Simulation summary

PBE gives Cs2PbSnI6 in Pmc21 (-0.75% biaxial strain in the (001) plane) a calculated band-gap energy of 2.11 eV. When Cs2PbSnI6 (alloy, Pnma) is measured, the band gap is 1.35 eV (film, optical absorption onset).
PBEsol predicts that ZrMg2GeN4 in Cm, #8 has a calculated band-gap energy of 0.17 eV.
HSE06 gives BiSc3O6 in R3, #146 (+0.5% axial strain in the [0001] direction) a calculated band-gap energy of 4.21 eV.
HSE06@PBE gives ZnMgO2 in P-4m2, #115 (biaxial ε∥ = -1.6%, (110) plane) a calculated band-gap energy of 3.59 eV. In experiments on ZnMgO2 (alloy, P63mc), the band gap is 4.5 eV (film).
HSE06@PBE predicts that CsTlF2 in P4/mmm has a calculated band-gap energy of 4.17 eV.
PBE+D3(BJ) predicts that WSTe in P-6m2, #187 (under 1.5 GPa pressure) (remark: doubtful: the gap is so narrow that the bands may be crossed or inverted) has a calculated band-gap energy of 0.03 eV.
PBE+D3(BJ) predicts that PbSiO3 in Cmcm, #63 has a calculated band-gap energy of 0.73 eV.
PBE predicts that Sn5SSeTe3 in I4mm (+3% biaxial strain in the (110) plane, other dimensions held) has a calculated band-gap energy of 0.20 eV.